Computed values

## rhombohedral IrV$_3$Zr$_2$ in R$\bar{3}$m, No. 166
DFT-HSE06 results
V/N: 16.3 Å3/atom

## orthorhombic AuGaS$_2$ in Ibam, No. 72
PET-OMat-S+D3(BJ) (machine-learned potential) results
V/N: 21.2 Å3/atom

## rhombohedral Al$_3$ScTe$_6$ in R3, No. 146
SevenNet-l3i5 (machine-learned potential) results
V/N: 28.0 Å3/atom

## monoclinic Bi$_2$NaNbO$_6$ in P2$_1$/c, No. 14
DFT-HSE06 results
V/N: 13.8 Å3/atom

## cubic AlRhRuTi in F$\bar{4}$3m, No. 216
DFT-PBEsol results
V/N: 13.6 Å3/atom

## Ba2GeNAs in P21/m
PET-MAD-S 1.6 (machine-learned potential) results
V/N: 26.7 Å3/atom

## monoclinic Pt$_2$TaV in C2/m, No. 12
DFT-PBEsol results
V/N: 14.9 Å3/atom

## orthorhombic Hf$_2$MoPtSi$_2$ in Pmc2$_1$, No. 26
DFT-PBEsol results
V/N: 16.1 Å3/atom

## TiRhCu in Cmcm
DFT-PBEsol results
V/N: 13.9 Å3/atom

## cubic AuMgPdZn in F$\bar{4}$3m, No. 216
r2SCAN+SOC results
V/N: 15.4 Å3/atom

## Ag2GeS3 in P21/c
DFT-PBEsol results
V/N: 21.2 Å3/atom
expt.: Ag2GeS3 (Cmc21): volume = 22.06 Å³/atom (diffraction)

## Rb2Li2Zn2Te3S in C2
MACE-MPA-0 (machine-learned potential) results
V/N: 29.4 Å3/atom

## orthorhombic Ba$_2$SeSr$_2$Te$_3$ in Cmmm, No. 65
PBEsol+D3(BJ) results
V/N: 36.0 Å3/atom

## NaSrPb3B3N6 in R-3m
PET-OMAD-S (machine-learned potential) results
V/N: 15.1 Å3/atom

## tetragonal InPd$_2$Y$_2$ in P4/mbm, No. 127
PET-OMAD-S (machine-learned potential) results
V/N: 21.3 Å3/atom

## orthorhombic Al$_5$Cu$_2$Ir$_2$Ni in Amm2, No. 38
DFT-r2SCAN results
V/N: 12.9 Å3/atom

## orthorhombic AlCTaZr in Imm2, No. 44
SevenNet-0 (machine-learned potential) results
V/N: 16.1 Å3/atom

## orthorhombic BiKMg$_2$RbSb in Imm2, No. 44
WC results
V/N: 33.6 Å3/atom

## CaMnNiP2 in No. 119
DFT-PBEsol results
V/N: 14.2 Å3/atom

## monoclinic Cd$_2$MgTe$_4$Zn in Cm, No. 8
DFT-r2SCAN results
V/N: 33.2 Å3/atom

## monoclinic Pt$_3$S$_5$Se in Cm, No. 8
HSE06+D3 results
V/N: 19.0 Å3/atom

## MgCd2S2Te in Cm
MACE-MPA-0 (machine-learned potential) results
V/N: 28.6 Å3/atom

## Ta3NbO8F4 in Pmm2
SevenNet-0 (machine-learned potential) results
V/N: 15.7 Å3/atom

## triclinic CuF$_6$Sn in P$\bar{1}$, No. 2
SevenNet-l3i5 (machine-learned potential) results
V/N: 14.4 Å3/atom
expt.: volume = 13.44 Å³/atom (diffraction)

## monoclinic LaRh in P2$_1$/m, No. 11
DFT-PBEsol results
V/N: 22.6 Å3/atom

## monoclinic Cu$_2$Ga$_7$Sr$_3$ in C2/m, No. 12
PET-OMAD-S (machine-learned potential) results
V/N: 19.6 Å3/atom

## Y4RuPt3 in P4/mmm
DFT-r2SCAN results
V/N: 20.7 Å3/atom

## orthorhombic Ag$_6$CrMoS$_8$ in Amm2, No. 38
DFT-PBEsol results
V/N: 21.4 Å3/atom

## ZrTiNb2Mn8 in P3m1
DFT-r2SCAN results
remark: doubtful: the cells may be in different spin or electronic states, so their differences needn't come from the stated change
V/N: 13.1 Å3/atom

## MnCoPd2Ni6 in C2
MACE-MPA-0 (machine-learned potential) results
V/N: 12.2 Å3/atom

## hexagonal GdInPt$_2$ in P6$_3$/mmc, No. 194
DFT-PBEsol results
V/N: 20.0 Å3/atom

## Sc5CuSe8 in F-43m
DFT-HSE06 results
V/N: 24.5 Å3/atom